Computed values

We ran HISS+SOC on Zn4CuGaAs (P4/mmm) and found that its theoretical band gap is 0.00 eV.
We ran MACE-MPA-0 (machine-learned potential) on Hf4SSe7 (P3m1) (remark: doubtful: it includes the strain energy of another functional's geometry) and found that its formation energy per atom is -1.37 eV per atom.
When Cu2RbCs3P2 (Pm) is calculated with DFT-r2SCAN, the average volume per atom is 32.2 Å^3/atom.
We ran DFT-r2SCAN on KAuO2 (Cmcm) (remark: without LO-TO splitting) and found that its highest Γ-point phonon frequency is 609 1/cm.
We ran DFT-HSE06 on Ga3AsP2 (Cmc21) and found that its theoretical band gap is 1.84 eV.
We ran DFT-r2SCAN on CoGe2 (Pnnm) and found that its DOS near E_F (about ±0.2 eV) is 0.411 states/eV per atom, its polarization-averaged intraband plasma energy is 4.683 eV, its (ρλ)_avg over directions is 13.35 10⁻¹⁶ Ω m² and its energy per atom referenced to the I4/mcm structure is 21.36 meV per atom.
When Si2CGe (I-42d) (biaxially strained by -1.5% in the (001) plane) is calculated with DFT-HSE06, the theoretical direct band gap is 1.292 eV.
When CdZn4S4Te (R3m) is calculated with DFT (LDA), the formation energy per atom is -0.72 eV per atom.
When RuCo2Ag (P3m1) (at 3 GPa) is calculated with DFT-r2SCAN, the lowest zone-centre optic mode frequency (negative when imaginary) is 65.83 1/cm.
When Ta2Ca3O8 (R-3m) is calculated with WC, the theoretical band gap is 4.08 eV.
When Ga2Al3P3Se3 (Pmm2) is calculated with DFT-HSE06, the crystallographic density D_x is 3.685 g/cm³, the mean nearest-neighbour distance is 2.367 Å, the cell parameter a is 3.861 Å, the b-axis lattice constant is 11.61 Å, the lattice parameter c is 5.532 Å and the average distance from Ga to its 4 nearest neighbors is 2.385 Å.
We ran DFT-HSE06 on AgCu8 (I4/mmm) (+2.4% biaxial strain in the (001) plane, other dimensions held) and found that its theoretical band gap is 0.00 eV.
When Ru3W5 (P-4m2) is calculated with DFT-PBEsol (remark: without LO-TO splitting), the highest Γ-point phonon frequency is 268 1/cm.
We ran r²SCAN+SOC on TiCu4Al3 (I4/mmm) and found that its DOS near E_F (about ±0.2 eV) is 0.502 states/eV per atom.
When wurtzite InSb (biaxially strained by -3% in the (0001) plane) is calculated with DFT-HSE06, the average volume per atom is 33.5 Å^3/atom. In experiments on unstrained InSb (F-43m), the volume is 34.12 Å³/atom (diffraction).
We ran SG4 on CdMg4O5 (C2/m) and found that its theoretical band gap is 2.66 eV.